First-principles data

crystal & symmetry & system & functional & result & measured \\
\hline
Br2 Co15 La2 & #147 & transition: Curie & PBE force theorem & Curie-Weiss temperature by the force theorem 1411 K; magnon bandwidth by the force theorem 667 meV & - \\
Cl4 Mn2 O1 & #141 & - & r²SCAN+U & strain at the best simple match to Ni(001) that keeps its symmetry 0.1 % & - \\
F4 Li2 Sr1 & #97 & - & DFT-HSE06 & theoretical band gap 9.31 eV & - \\
Be1 Co4 Mn1 & #129 & - & DFT-r2SCAN & formation energy -0.07 eV/atom & - \\
copper cobaltite & #141 & - & DFT-r2SCAN & theoretical band gap 0.20 eV & CuCo2O4 (spinel, Fd-3m): optical gap 1.38 eV (powder, direct transition, 32 nm crystallites, diffuse reflectance) \\
CsCl-type VMn & - & - & DFT-PBEsol & volume 11.4 Å³/atom & volume 12.19 Å³/atom (diffraction) \\
Zn2NiCo2Se5 & P-4m2 & - & DFT-r2SCAN & density 5.42 g/cm³; energy above competing phases 50 meV/atom; cohesive energy 3.45 eV/atom; states at Fermi level 0.15 per eV per atom & - \\
calcite-type AlBO3 & R-3c & - & DFT-r2SCAN & volume 7.9 Å³/atom & volume 7.91 Å³/atom (diffraction) \\
Be4 Co3 S7 & #5 & - & DFT-r2SCAN & formation energy -0.89 eV/atom & - \\
Al7 Co6 Mn7 & #123 & - & DFT-r2SCAN & formation energy -0.34 eV/atom & - \\
Cu1 Ni3 O4 & #129 & - & DFT-r2SCAN & strain at the best match to Fe(001) that keeps its symmetry 1.4 %; smallest cell that fits Fe(001) within 2% 8.00 Å²; strain at the best simple match to Fe(001) that keeps its symmetry 1.4 %; strain at the best simple match to Fe(001) 1.4 % & - \\
Ni1 O4 Sr3 & #221 & - & DFT-r2SCAN & theoretical band gap 0.98 eV & - \\